GaInPSb (space group P3m1), under biaxial strain of +2.4% in the (0001) plane, other dimensions fixed by MACE-MPA-0+D3(BJ) (machine-learned potential) (remark: without LO-TO splitting) => highest optical phonon frequency at Γ 313 cm^-1
As₂Te₃, nanosheet, uniaxial strain εxx = -1.5%, x ∥ shortest lattice vector by HSE06 => E_vac − E_CBM 3.80 eV
Al₅V₂ (space group P4/mbm), under uniaxial strain of +0.5% in the [100] direction by MACE-MPA-0 (machine-learned potential) => mean atomic volume 15.8 Å^3/atom
Si₅Sn (space group P3m1) by PBE => C44 44.69 GPa
Mg₆SeTe₅ (space group Cmmm), under biaxial strain of +2.4% in the (001) plane, other dimensions fixed by r2SCAN => ΔE vs. the undeformed cell 10.06 meV per atom, average in-plane stress (tensile positive) 2.459 GPa
HfO2 (space group Pbcn) by r2SCAN+rVV10 => CBM effective mass 0.99 mₑ
BC₂N (space group P222₁), at a pressure of 2 GPa by GW (G₀W₀@PBE) => theoretical energy gap 3.55 eV; vs observed: BC2N (phase not stated) at ambient pressure: band gap = 2.1 eV (indirect, high-resolution EELS)
Sc2Nb2AuAg (space group P1), Cm order by PBE => DOS near EF (about ±0.4 eV) 0.801 states/eV per atom
Co₃NiSiSn (space group P3m1) by LDA => magnetic moment 0.00 μB per atom
AuCoGe₂ (space group Pmn2₁), under uniaxial strain of -4.5% in the [100] direction by PBE => maximum first-shell bond length around gold 3.221 Å, strain averaged over the two transverse directions 2.051 %
4H-ZnS (space group P63mc), -1.6% biaxial strain in the (0001) plane by AM05 => mean atomic volume 18.8 Å^3/atom; vs observed: unstrained ZnS (4-layer polytype, P63mc): volume = 19.81 Å³/atom (diffraction)
α-SnO (space group P4/nmm), -1.2% biaxial strain in the (001) plane by rev-vdW-DF2 => lowest zone-centre optic mode frequency (negative when imaginary) 113.2 cm^-1
cubic BiRb₃ by r2SCAN => theoretical Eg (direct) 0.677 eV
GaLaO₃ (space group Imma), under biaxial strain of +1.5% in the (010) plane, other dimensions fixed by PBEsol => theoretical Eg (direct) 3.382 eV; vs observed: unstrained GaLaO3 (Pnma): band gap = 4.4 eV
C₅Si₄Sn (space group P3m1) by PBE => hole effective mass mh* harmonically averaged over directions 0.604 mₑ, GH 150.0 GPa, VRH-averaged elastic modulus E 355.4 GPa, C11 407.1 GPa, C12 91.44 GPa
AlBN₂ (space group Cm) by LDA => theoretical energy gap 1.66 eV
Hg2SSe (space group R3m) by PET-OMat-S (machine-learned potential) => mean atomic volume 28.9 Å^3/atom
CsCoP3O9 (space group P1) by PBE+U => largest local magnetic moment (spin contribution) 2.780 μ_B
rutile (O₂Ti) by MACE-MPA-0 (machine-learned potential) => mean atomic volume 10.7 Å^3/atom; vs observed: volume = 10.40 Å³/atom (diffraction)
VPtSSe3 (space group P3m1) by r2SCAN+D3(BJ) => ΔEf -0.66 eV per atom
CdIMgP (space group P3m1) by HSE06 => theoretical energy gap 1.17 eV
Cu₃PS₂Se₂ (space group C2), shear strain of +4.5% between the [100] and [010] directions by r2SCAN => theoretical energy gap 0.67 eV
Fe₂HfO₄ (space group Fd3̄m) by PET-OMat-S (machine-learned potential) (remark: without LO-TO splitting) => highest optical phonon frequency at Γ 736 cm^-1
TaRu (space group R-3m) by LAK => DOS near EF (about ±0.2 eV) 1.062 states/eV per atom, mean Fermi velocity ⟨vF⟩ 4.244 10⁵ m/s
Bi₄Se₃Te₃, nanosheet, biaxially strained in plane by +2.25% by HSE06@PBE => theoretical Eg (direct) 1.593 eV
O₄SnTe (space group Cmmm), at a pressure of 5 GPa by PBE0@PBE => theoretical energy gap 2.14 eV
Pt by AM05 => C44 82.90 GPa, Poisson's ratio (Voigt–Reuss–Hill average) 0.389, vL (polycrystal) 4.223 km/s, polycrystalline shear wave velocity 1.799 km/s, θD from elastic constants 246.1 K; vs observed: C44 = 76.5 GPa (single crystal, 300 K), Poisson's ratio = 0.377 (293 K), longitudinal speed of sound = 3.96 km/s (polycrystal, 293 K), transverse speed of sound = 1.67 km/s (298 K), Debye temperature = 240 K (fcc)
N₅Ta₃V₂ (space group Amm2) by LDA => mean atomic volume 9.6 Å^3/atom
Al by PBEsol => C44 39.73 GPa, Poisson's ratio (Voigt–Reuss–Hill average) 0.313, vL (polycrystal) 6.856 km/s, polycrystalline shear wave velocity 3.576 km/s, θD from elastic constants 470.9 K; vs observed: C44 = 28.5 GPa (fcc), Poisson's ratio = 0.33 (cast), longitudinal speed of sound = 6374 m/s (293 K), transverse speed of sound = 3.1 km/s (273 K), Debye temperature = 385 K (calorimetric, Debye fit near T = 0.3 theta)
AsNa₂O₆Ta (space group R3̄) by MACE-MPA-0 (machine-learned potential) => B0 150 GPa
Hg₂S₅SnZn₂ (space group Imm2) by PBEsol => CBM effective mass 0.35 mₑ
Al₃InO₈Zn₂ (space group Cm), under biaxial strain of -4.5% in the (100) plane, other dimensions fixed by PBE => CBM effective mass 0.33 mₑ